crystal, symmetry, functional, result, experimental value
Li2PbSiSeS3, Cm, r2SCAN meta-GGA, hole mass (at 14° from c) 0.31 m_e; hole mass (along b) 0.88 m_e; hole mass (at 14° from the normal to the bc plane) 1.2 m_e, -
Ca2NiPt3As4, P-4m2, r2SCAN meta-GGA, computed band gap with spin-orbit coupling 0.00 eV, -
monoclinic NdAl3(BO3)4, C2/c, r2SCAN meta-GGA, mean Bader charge (Nd) 2.29 e; mean Bader charge (Al) 2.61 e; mean Bader charge (B) 2.43 e; mean Bader charge (O) -1.65 e, -
YCu2, P6/mmm, r2SCAN meta-GGA, states at the Fermi level 0.51 per eV per atom, -
Cs3Pb2CdCl9, P-3m1, r2SCAN+rVV10, distance to the next valence band 0.99 eV, -
TaNbW4, C2/m, r2SCAN meta-GGA, energy of formation -0.09 eV/atom, -
LaRh3As2, C2/m, r2SCAN meta-GGA, mean Bader charge (La) 1.60 e; mean Bader charge (Rh) -0.34 e; mean Bader charge (As) -0.29 e, -
orthorhombic CsPbBr3, Pnma, r2SCAN+rVV10, hole mass (along b) 1.7 m_e; hole mass (along c) 2.2 m_e; hole mass (along a) 2.4 m_e, "hole mass = 0.24 m_e (single crystal, angle-resolved photoelectron spectroscopy), hole mass = 0.26 m_e (angle-resolved photoelectron spectroscopy)"